First-principles data

Compound	Symmetry	Case	Functional	Remark	Result	experiment
CrRu2Ni9	P4/mmm	-	r2SCAN	-	atomic volume 12 Å3/atom	-
cubic double perovskite Pb2CoWO6	-	-	PBEsol	-	magnetic moment per atom 0.3 μB per atom	-
In2GaPBi2	I-4m2	on the lattice of In2GaPSb2	r2SCAN	-	mean nearest-neighbour (NN) spacing 2.624 Å; mean bond length between the Bi site and its 4 nearest neighbours 2.747 Å	-
AgHg2AlS4	I-42m, #121	-	M06-SX	-	calculated direct gap Eg,dir 1.799 eV	-
Hf4MoN4	I4/m, #87	-	PET-MAD-S 1.6 (machine-learned potential)	-	Voigt–Reuss–Hill shear modulus 118.5 GPa; modulus of elasticity (Hill average) 303.9 GPa; elastic stiffness coefficient c11 394.3 GPa; elastic stiffness coefficient c12 187.0 GPa; elastic stiffness coefficient c13 96.37 GPa; elastic stiffness coefficient c33 548.5 GPa	-
Sc4IrNi2Zn	R-3m, #166	-1% uniaxial strain parallel to [1-100]	PBEsol+DMFT	-	max. long-lived d moment (PM state) 0.089 μ_B; maximum short-time (τ = 0) d-shell moment 1.016 μ_B; quasiparticle mass renormalization 1.141	-
C2H18ZnN2O12S2	P-1	at 1 GPa	HSE06+D3(BJ)	doubtful	hole eff. mass (directional harmonic avg.) 4.693 m_0	-
Nb5WSi4	P4/mmm	-	PET-OMat-S (machine-learned potential)	-	atomic volume 16 Å3/atom	-
Hg5Zn2Te7	R-3m	-	WC	doubtful: it includes the strain energy of another functional's geometry	enthalpy of formation -0.1 eV atom⁻¹	-
Zr4PSe5	C2/m, #12	(001) biaxial strain, ε = +2.4%	r2SCAN	-	atomic volume 24 Å3/atom	-
Cr3Co	Cmcm, #63	-	PBEsol	doubtful	enthalpy of formation 0.1 eV atom⁻¹	-
BaPbSn2O6	Amm2	-	AM05	-	average electron effective mass 0.37 m_0	-
Rb2CuBrCl2I	Amm2, #38	-	r2SCAN	not the ground state	atomic volume 36 Å3/atom	-
AgAuS2	C2/m, #12	-	r2SCAN-L	-	density of electronic states g(E) within roughly 0.2 eV on either side of the Fermi level 0.104 states/eV per atom	-
RhCoAl	Fmmm, #69	-	PBEsol+DMFT	-	max. long-lived d moment (PM state) 1.158 μ_B; maximum short-time (τ = 0) d-shell moment 1.746 μ_B; quasiparticle mass renormalization 2.852	-
PbHg3SSe3	P3m1, #156	(0001) biaxial strain, ε∥ = -4.5%, ε⊥ = 0	TPSS	-	calculated energy gap 0.2 eV	-
NbWSe5	P21/m, #11	-	rev-vdW-DF2	-	enthalpy of formation -0.6 eV atom⁻¹	-
NiCo2CuAl4	R-3m	-	PBEsol+DMFT	-	calculated energy gap 0.0 eV	-
β-GaS	P63/mmc	-0.75% uniaxial strain along [11-20]	MS1	-	average electron effective mass 0.50 m_0	-
NaLi3PtO4	P1	-	MS-PBEl	doubtful: it includes the strain energy of another functional's geometry	relative energy taking the Cm atomic ordering with 58% unlike-species pairs as zero 76.08 meV atom⁻¹	-
S	C2/c, #15	+3% [010]/[001] shear strain	r2SCAN	-	hole eff. mass (directional harmonic avg.) 0.595 m_0	-
cuprite (Cu2O)	-	+2.25% [110]/[001] shear strain	PET-OMAD-S (machine-learned potential)	-	elastic strain energy 0.161 meV atom⁻¹; τ_shear -0.004 GPa	-
C4H16Cl6N2Pt	Immm, #71	ε = -2.4% along [100], all other strain components zero	r2SCAN+rVV10	-	calculated direct gap Eg,dir 2.371 eV	-
Ba2GdSbO6	Fm-3m	-	PBEsol	doubtful	hole eff. mass (directional harmonic avg.) 1.195 m_0	-
Sc3GeN	Pm-3m, #221	at p = 12 GPa	HSE06	-	atomic volume 15 Å3/atom	-
Cd5ZnSSe5	P3m1, #156	-	GLLB-SC	-	average electron effective mass 0.11 m_0	-
HgGa2O2Se2	P1	-	HSE06	-	calculated direct gap Eg,dir 1.737 eV; hole eff. mass (directional harmonic avg.) 1.142 m_0	-
La2Pt2In	P4/mbm	-	PBEsol	-	atomic volume 24 Å3/atom	-
ThSi2-type YSi2	-	-	PBEsol	-	atomic volume 19 Å3/atom	YSi2 (P6/mmm): volume = 17.71 Å³/atom (diffraction)
HfTiS3Se	Cm	+1.8% shear strain between [001] and [010]	HSE06+D3	-	mean nearest-neighbour (NN) spacing 2.460 Å; shortest Ti–neighbor distance in the first coordination shell 2.424 Å; longest Ti–neighbour distance in the first coordination sphere 2.578 Å	-
Sc4SSeTe4	Cm, #8	-	evGW0@PBEsol	-	calculated direct gap Eg,dir 1.655 eV	-
vacancy-ordered double perovskite Rb2PtCl6	Fm-3m, #225	-	HSE06	-	calculated energy gap 3.3 eV	-